mTASK predicts that chalcopyrite AgFeSe2 in I-42d (on the r2SCAN structure) has a theoretical direct band gap of 1.57 eV. G₀W₀@r²SCAN predicts that CsSmCdSe₃ in Cmcm (r2SCAN+rVV10 optimized structure) (remark: 4f levels left out) has a theoretical direct band gap of 3.63 eV. As measured, it has a band gap of 2.47 eV (single crystal, (010) face). DFT (PBEsol) predicts that FeSi-type OsSi in P213 has a theoretical direct band gap of 0.55 eV. In the lab, it shows a band gap of 0.34 eV (direct). G₀W₀@r²SCAN, plus r²SCAN's shift by spin-orbit coupling gives InSb2Se4Br in C2/m (on the r2SCAN+rVV10 structure) a theoretical direct band gap of 1.72 eV. Experimentally, it has a band gap of 1.35 eV (UV-vis diffuse reflectance). evGW0 gives antifluorite lithia (with r2SCAN cell and atomic positions) a theoretical direct band gap of 9.10 eV. r²SCAN0 predicts that TiOCl (titanium(III) oxide chloride) in Pmmn has a theoretical direct band gap of 3.64 eV. Experiment gives it a band gap of 1.8 eV. PBE0 gives rutile titania in P4₂/mnm (with r2SCAN cell and atomic positions) a theoretical direct band gap of 4.14 eV. Measurements on it find a smallest direct gap of 3.2 eV (rutile). HSE06 hybrid DFT predicts that tetragonal potassium dioxide has a theoretical direct band gap of 2.61 eV. HSE06 hybrid DFT gives TlInP2Se6 in P-1 (on the r2SCAN+rVV10 structure) (remark: it relaxed far from the starting structure) a theoretical direct band gap of 2.35 eV. HSE06+D3 predicts that beta-gallium monosulfide has a theoretical direct band gap of 2.76 eV. In experiments on GaS (P63/mmc), the smallest direct gap is 2.83 eV (single crystal, 298 K, peak position, possibly excitonic, reflection peak). B3LYP predicts that NiCr2O4 in Fd-3m has a theoretical direct band gap of 3.47 eV. In experiments on NiCr2O4 (Fd-3m), the optical gap is 1.8 eV (spinel, ceramic, 298 K, UV-Vis absorption). vdW-DF2 predicts that Na₃Sn₂ClF₆ in R3̄c has a theoretical direct band gap of 3.48 eV. G₀W₀@r²SCAN predicts that caesium bismuth bromide perovskite (r2SCAN+rVV10 optimized structure) has a theoretical direct band gap of 4.15 eV. Experiment gives it a band gap of 2.56 eV (undoped). mTASK gives c-trizirconium tetranitride (with r2SCAN cell and atomic positions) a theoretical direct band gap of 1.34 eV. As measured, Zr3N4 (I-43d) has a band gap of 1.6 eV (cubic (c-Zr3N4)). HLE17 predicts that Ag2VI3O11 in Pbca (on the r2SCAN+rVV10 structure) has a theoretical direct band gap of 0.89 eV. QSGW predicts that Rb₂AgVS₄ in Fddd (r2SCAN+rVV10 optimized structure) has a theoretical direct band gap of 3.14 eV. r²SCANh gives tetragonal sodium tetrathioantimonate in P4̄2₁c a theoretical direct band gap of 3.15 eV. r²SCANh predicts that demicheleite-(I) (BiSI) in Pnma (on the r2SCAN+rVV10 structure) has a theoretical direct band gap of 2.60 eV. As measured, BiSI (Pnma) has a smallest direct gap of 1.63 eV (room-temperature photoluminescence peak). B3LYP gives KVO₃ (potassium vanadium trioxide) in Pbcm a theoretical direct band gap of 4.99 eV. In experiments on it, the band gap is 3.1 eV (powder, 295 K, diffuse reflectance). HSE06, corrected for spin-orbit coupling predicts that K3SmGa3B12S12I in P6322 (remark: 4f levels left out) has a theoretical direct band gap of 3.41 eV. In the lab, it shows an optical gap of 2.35 eV (diffuse reflectance). PBE0 predicts that marcasite-type ruthenium diantimonide in Pnnm (with r2SCAN cell and atomic positions) has a theoretical direct band gap of 1.52 eV. As measured, it has a smallest direct gap of 0.79 eV (orthorhombic marcasite-type, single crystal, along c, infrared reflectivity). r²SCAN0 predicts that LaSbS₂Br₂ in P2₁/c has a theoretical direct band gap of 4.09 eV. r2SCAN meta-GGA gives perovskite potassium trifluoronickelate a theoretical direct band gap of 3.30 eV. Experiment gives KNiF3 (Pm-3m) a band gap of 6.2 eV (cubic perovskite, approximate value). HSE06+D3 gives green phase BaTm₂CuO₅ (remark: 4f levels left out) a theoretical direct band gap of 3.81 eV. DD-r²SCANH with spin-orbit coupling gives cubic CsSnCl3 in Pm-3m (on the r2SCAN+rVV10 structure) a theoretical direct band gap of 1.14 eV. As measured, it has an optical gap of 2.83 eV (at room temperature, by diffuse reflectance, on a powder). B3LYP gives defect chalcopyrite HgIn2Te4 in I-4 a theoretical direct band gap of 1.42 eV. When it is measured, the band gap is 0.86 eV (defect chalcopyrite, 298 K, structure assignment uncertain). B3LYP gives CsLu₇Se₁₁ in Cmce (r2SCAN+rVV10 optimized structure) a theoretical direct band gap of 2.81 eV. r²SCANh gives NdGaO₃ (NGO) in Pnma (remark: 4f levels left out) a theoretical direct band gap of 5.66 eV. In experiments on it, the smallest direct gap is 6.29 eV (generalized ellipsometry). B3LYP gives chalcopyrite cadmium tin diphosphide in I4̄2d (r2SCAN+rVV10 optimized structure) a theoretical direct band gap of 1.40 eV. When it is measured, the band gap is 1.16 eV (chalcopyrite). HSE06, corrected for spin-orbit coupling predicts that ReCl₃ (rhenium(III) chloride) in R3̄m (remark: it relaxed far from the starting structure) has a theoretical direct band gap of 1.75 eV. rev-vdW-DF2 gives WCl₄ (tungsten(IV) chloride) in C2/m a theoretical direct band gap of 0.23 eV. HSEsol predicts that BaGa4Se7 in Pc has a theoretical direct band gap of 2.57 eV. Experiment gives BaGa4Se7 (Pc) a band gap of 2.64 eV.